Computed values

compound  symmetry  case  functional  remark  result  experimental value
B2 OsTi  Pm-3m, #221  -  revPBE+D3  -  unit-cell edge length a 3.049 Å  a = 3.07 Å (CsCl type)
wittichenite BiCu3S3  -  on the r2SCAN structure  r2SCAN with independent particles and HSE06's gap, where absorption reaches 1 per μm  by direct transitions alone, 0.31 eV above the indirect gap  computed optical band gap 2.02 eV  optical gap = 1.4 eV (direct forbidden Tauc fit, optical absorption)
antifluorite Mg2Sn  Fm-3m  -  HSE06+D3  -  ε∞ 14.8  electronic permittivity = 15.5
bowieite (Rh2S3)  -  -  r2SCANh  -  unit-cell edge length a 8.483 Å; unit-cell edge length b 5.984 Å; c-axis lattice parameter 6.149 Å  a = 8.462, b = 5.985, c = 6.138 Å (diffraction, on the paper's own axes)
kamiokite (Fe2Mo3O8)  -  on the r2SCAN+U structure  r2SCAN0  -  computed energy band gap 2.9 eV  band gap = 1.0 eV (polar hexagonal A2Mo3O8 (kamiokite type), single crystal, optical transmittance)
orthorhombic AlO3Sm  -  -  r2SCANh  -  formation energy -3.6 eV per atom  formation enthalpy = -1790 kJ/mol (perovskite, 298 K)
C15 ZrCr2  Fd-3m  -  B3LYP  -  volume per atom 18 Å3/atom  volume = 15.65 Å³/atom (diffraction)
M-type hexaferrite BaFe12O19  -  -  r2SCAN+rVV10  -  formation energy -1.8 eV per atom  -
zinc-blende InP  F-43m  -  B3LYP  -  unit-cell edge length a 5.986 Å  a = 5.86 Å (cubic)
filled skutterudite P12PrRu4  -  -  DFT (LDA)  -  bulk modulus 186 GPa  bulk modulus = 207 GPa (filled skutterudite)
2H-GaS  -  -  revPBE+D3, Reuss's bound, as under hydrostatic pressure  -  bulk modulus 38 GPa  bulk modulus = 37 GPa
HoRh2  Fd-3m, #227  -  rVV10  -  unit-cell edge length a 7.579 Å  a = 7.426 Å (C15 Cu2Mg type)